Calculated properties

trigonal Mg2SiO4 (space group P-3m1), +0.5% biaxial strain in the (0001) plane by GW (G₀W₀@r2SCAN) → calculated smallest direct gap 7.804 eV; vs experiment: unstrained Mg2SiO4 (forsterite, Pnma): band gap = 8.7 eV (300 K, normal-incidence specular reflectance)
CuAl2-type FeSn2 by BEEF-vdW (remark: not the ground state) → calculated band gap 0.00 eV
hexagonal MgB2 by RPA@r2SCAN → formation energy -0.18 eV per atom; vs experiment: formation enthalpy = -51.5 kJ/mol, or -0.178 eV/atom (calorimetry)
orthorhombic Ca3MgO4 (space group Cmmm), +0.8% uniaxial strain along [001] by PBEsol → lowest optical phonon at the zone centre (negative if imaginary) 132.9 cm⁻¹, mean electronic relative permittivity 3.799, long-wavelength refractive index (mean over directions) 1.949
rhombohedral Cd2Mn3SSe4 (space group R3m) by PBEsol (remark: not the ground state) → magnetic moment 1.50 μB per atom
Rb2NaP (space group P63/mmc), -1.5% biaxial strain in the (0001) plane by DD-RSH-CAM → calculated smallest direct gap 1.167 eV
cubic Cu7Te (space group Fm-3m) by HSE12 → density of states within about 0.2 eV of the Fermi level 0.299 states/eV per atom
hexagonal Ta3Mo3Ge2Si (space group P-62m) by PBEsol → bulk modulus 237 GPa
cubic Ba3MgSe4 (space group Pm-3m) by PBEsol (remark: doubtful: the cell and its end members may not have kept one structure) → energy of mixing from MgSe and BaSe in the Fm-3m structure 177.5 meV/atom
cubic TiNiCuAl (space group F-43m), at 12 GPa by HSE06 → lowest optical phonon at the zone centre (negative if imaginary) 156.0 cm⁻¹
tetragonal LaRu2Ga2B (space group P4/mmm) by r²SCAN → phonon-limited resistivity at 300 K 26.6 μΩ cm
orthorhombic Y2Ni2Ga (space group Immm), +0.75% biaxial strain in the (001) plane by HSE06 → lowest optical phonon at the zone centre (negative if imaginary) 124.5 cm⁻¹